Simulation summary

Formula; Symmetry; System; Theory; Cell volume per atom [Å3/atom]; observed
cubic Mn2RuSn; F-43m; -1.5% biaxial strain in the (111) plane; HSE06; 15.7; -
zinc-blende GaAs; F-43m; -; PBEsol; 22.7; volume = 22.59 Å³/atom (diffraction)
trigonal Cd2B; P-3m1; -; PBEsol; 15.8; -
TaNiGe; P-62m; -; PET-OMat-S (machine-learned potential); 14.4; -